Calculated properties

Formula	Symmetry	Case	Method	Remark	Result	experimental value
In3GaAs3Sb	Amm2	-	M08-HX	doubtful: differences from other cells or methods may come from unequal k-meshes, smearings or other settings	calculated electronic band gap 2.77 eV	-
HfMo3Se2Te6	P3m1	-	vdW-DF2	-	mean density of states in a window of roughly ±0.4 eV centred on EF 0.267 states/eV per atom	-
Ag2MgSnSe2Te2	C2	-	mBJ	-	calculated direct band gap 0.735 eV	-
Ca2PtNi3	R-3m	-	DFT (PBEsol)	without LO-TO splitting	highest phonon wavenumber at q = 0 (without LO–TO splitting) 253 cm-1	-
Mg5PrLu2	I4/mmm	-	DFT (PBEsol)	doubtful: the run may have ended in a false, metastable or unconverged electronic or spin state	total magnetic moment per atom 0.32 Bohr magnetons per atom	-
strontium scandium sulfide (SrScS2)	R-3m	-	PET-OMAD-S (machine-learned potential)	-	Hill-averaged shear modulus GH 47.32 GPa; Hill-averaged Young's modulus 117.8 GPa; elastic stiffness c11 132.6 GPa; elastic stiffness c12 39.18 GPa; elastic stiffness c13 55.74 GPa; elastic stiffness c33 128.3 GPa	-
barium tin titanium oxide (Ba2SnTiO6)	P4/mmm	starting from the P4/mmm structure	r2SCAN meta-GGA	-	lattice parameter along the a axis 5.744 Å; c 4.079 Å; crystallographic density Dx 6.630 g/cm^3; mean nearest-neighbour (NN) spacing 2.176 Å; minimum nearest-neighbour distance for Sn 2.039 Å	-
hP12-WB2	-	-	r2SCAN meta-GGA	-	elastic stiffness c33 705.3 GPa; elastic stiffness c44 240.0 GPa; ν (Hill average) 0.218; longitudinal sound velocity vl (polycrystalline) 7.216 km s⁻¹; shear sound speed (polycrystalline) 4.332 km s⁻¹; Debye temperature from elastic constants 682.6 K	-
intermetallic Ti3RuZn2	P4/mmm	uniaxially strained by +1% along [001]	r2SCAN meta-GGA	-	mean atomic volume 15.0 Å^3/atom	-
potassium silver mercury sulfide (KAgHgS2)	C2/m	-	evGW@r2SCAN	-	calculated electronic band gap 1.17 eV	-
intermetallic SrAg3Ga2	P6/mmm	-	DFT (PBEsol)	-	formation energy from the elements -0.26 eV per atom	-
Cu4Cd2Ge2SeSTe6	Cm	-	DFT (PBEsol)	-	lattice parameter along the a axis 11.57 Å; b-axis length 8.485 Å; c 8.478 Å; crystallographic density Dx 5.986 g/cm^3; mean nearest-neighbour (NN) spacing 2.451 Å; conventional unit-cell parameter β 90.74 degrees	-
MoO3-II	P21/m	+3% shear strain between [100] and [010]	EV93	-	lowest photon energy hν with α ≥ 10 μm⁻¹ 3.116 eV; reflectance R at λ = 589 nm 22.09 %; real part of the complex refractive index at 589 nm 2.774; extinction coefficient at 589 nm 0.000; real part of the complex refractive index at 193 nm 1.638; extinction coefficient at 193 nm 0.956	unstrained MoO3 (Pnma): refractive index 2.3
intermetallic Hf4Zr2InBi2	Amm2	-	DFT (PBEsol)	-	formation energy from the elements -0.24 eV per atom	-
Ni2SSe2	R-3m	at 3 GPa	rev-vdW-DF2	-	mean atomic volume 15.5 Å^3/atom	-
intermetallic TiNi2Pt	P4/mmm	-1.5% (001) biaxial strain	optB88-vdW	doubtful: the average over energy may be far from the value at the Fermi level itself, and can even change the other way	mean density of states in a window of roughly ±0.2 eV centred on EF 0.278 states/eV per atom	-
barium titanium oxide (BaTiO3)	Amm2	[010], [100] shear strain component = +4.5%	r2SCAN meta-GGA	-	calculated electronic band gap 2.61 eV	BaTiO3 (P4mm): band gap 3.3 eV (n-type)
magnesium mercury zinc selenide (MgHg4Zn2Se7)	Imm2	-	SevenNet-l3i5+D3(BJ) (machine-learned potential)	-	incompressibility 51 GPa	-
RbCrS2O8	P-3	[0001], [1-100] shear strain component = +1.2%	DFT (PBEsol)	doubtful	hole effective mass mh* harmonically averaged over directions 8.394 m₀	-
ScGeTe4	Cmc2_1	at 6 gigapascals	r2SCAN+rVV10	-	mean density of states in a window of roughly ±0.4 eV centred on EF 0.359 states/eV per atom	-
cadmium sulfide (CdS)	P6_3mc	-	PET-OMat-S+D3(BJ) (machine-learned potential)	-	mean atomic volume 25.2 Å^3/atom	CdS (F-43m): volume 24.81 Å³/atom (diffraction)
Ba3Sc4O9	R3	on the lattice of Sr3Sc4O9	DD-r2SCANH	-	calculated direct band gap 6.080 eV	-
lead zirconium titanium oxide (Pb2ZrTiO6)	Fm-3m	-	MACE-MPA-0+D3(BJ) (machine-learned potential)	-	lowest q = 0 optical phonon frequency ν_opt (minus sign if imaginary) -146.8 cm-1	-
ScPd2Al3	P6/mmm	-	PET-OMat-S (machine-learned potential)	without LO-TO splitting	highest phonon wavenumber at q = 0 (without LO–TO splitting) 482 cm-1	-